Computed values

Q: What does HSE06 give for fluorite CaF2?
A: The theoretical VBM–CBM gap is 9.35 eV.
In the lab, it shows a band gap of 12.1 eV (bulk).

Q: What does r2SCAN give for Ba2IrO4 (I4/mmm)?
A: The unit-cell edge length a is 4.023 Å, the unit-cell parameter c is 13.35 Å, the calculated density is 8.161 g cm⁻³, the mean nearest-neighbour distance is 2.215 Å, the shortest O–neighbor distance in the first coordination shell is 2.011 Å and the largest O–ligand distance in the first coordination shell is 2.071 Å.
In the lab, it shows a = 4.03, c = 13.333 Å (K2NiF4-type layered perovskite, tetragonal).